Formula  Space group  Case  Functional  Remark  Result  measured
FePt3Pd2  Pmmm  lattice parameters set to FePt3Ni2 values  WC  -  calculated band gap 0.0 eV  -
Cu2TaNbO6  R3  pressure: 6 GPa  PBE  -  calculated smallest direct gap 0.568 eV  -
GdOBr  P4/nmm  (001) in-plane biaxial strain of -2%  SevenNet-l3i5+D3(BJ) (machine-learned potential)  -  energy relative to the unstrained cell 5.610 meV/atom; mean in-plane stress, positive in tension -2.339 GPa  -
Sr2HfNbO6  P4/mmm  -  r²SCAN+rVV10  -  density of states within about 0.2 eV of the Fermi level 0.285 states/eV per atom  -
alpha-Mg3Bi2  P-3m1  -  LAK  -  calculated band gap 0.0 eV  Mg3Bi2 (amorphous): optical gap 0.15 eV (film, possibly lowered by composition fluctuations, optical measurements)
Pt2GaSb  Pmn2_1  (001) in-plane biaxial strain of +1.2%  WC  -  density of states within about 0.2 eV of the Fermi level 0.273 states/eV per atom; energy relative to the unstrained cell 2.710 meV/atom; mean in-plane stress, positive in tension 2.006 GPa  -
NiZnSe2  R-3m  (0001)-plane biaxial strain: -2.4%, cell clamped out of plane  PET-OMat-S (machine-learned potential)  without LO-TO splitting  highest zone-center phonon 217 cm-1  -
chlorargyrite (AgCl)  -  -  r²SCAN+D4  -  volume 21 Å³/atom  volume 21.33 Å³/atom (diffraction)
LaRe3Si2  P6/mmm  (0001) in-plane biaxial strain of +2%  PBEsol  -  mean in-plane stress, positive in tension 6.396 GPa  -
Sr2GdIrO6  R-3  -  PBE+U  -  magnetic moment 0.5 μB/atom  -
luzonite-type In0.75Ga0.25As  P-43m  -  PBEsol  -  lattice constant a 5.985 Å; density 5.530 g/cm³; mean distance to the nearest neighbour 2.539 Å  -
CsCoSn3O8  Cm  -  r2SCAN  -  magnetic moment 0.3 μB/atom  -
TiMoSi2  P2_1/m  -  PBEsol  -  density of states within about 0.2 eV of the Fermi level 0.550 states/eV per atom  -
In4Ga4As7Sb  Amm2  uniaxial [100] strain of -2.4%  PBEsol  -  longest distance from Ga to its first shell of neighbours 2.589 Å; mean transverse strain 0.628 %  -
PtPdSe3S  P2_1  -  r²SCAN+rVV10  doubtful: it includes the strain energy of another functional's geometry  formation energy -0.3 eV/atom  -
ScIn3O6  R-3  -  PBEsol  doubtful  hole mass (harmonic mean over directions) 2.292 m_e  -